orthorhombic Pt2CuLi (Pmmm) | MACE-MPA-0 (machine-learned potential) | V/N: 13.7 A^3/atom
trigonal TaPd2P2 (P-3m1) | HSEsol | V/N: 15.2 A^3/atom
tetragonal TiWAl (I4mm) | DFT (PBEsol) | V/N: 15.6 A^3/atom
triclinic CsSnGaF6 (P1) | AM05 | V/N: 19.1 A^3/atom
tetragonal LiBeAs (P4/nmm), (100)-plane biaxial strain: +3% | r2SCAN+D3(BJ) | V/N: 14.9 A^3/atom [experiment: unstrained LiBeAs (P4/nmm): volume = 14.57 Å³/atom (diffraction)]
AuSnSb2 (Cmmm), at 1 GPa | DFT (PBEsol) | V/N: 24.9 A^3/atom
monoclinic Hg3Se2S (Cm) | DFT (PBEsol) | V/N: 27.6 A^3/atom
monoclinic MgV2S2O4 (C2/m) | DFT (r2SCAN) | V/N: 15.9 A^3/atom
tetragonal Rb2SrMgBi2 (P-4m2) | DFT (r2SCAN) | V/N: 41.7 A^3/atom
tetragonal ScZrSi2P2 (P4mm) | r2SCAN+SOC | V/N: 17.3 A^3/atom
tetragonal Cs5AuO2Se (P4/mmm) | DFT (PBEsol) | V/N: 36.3 A^3/atom
L12 Ni3Co, (001)-plane biaxial strain: +0.8% | PET-OMat-S (machine-learned potential) | V/N: 10.9 A^3/atom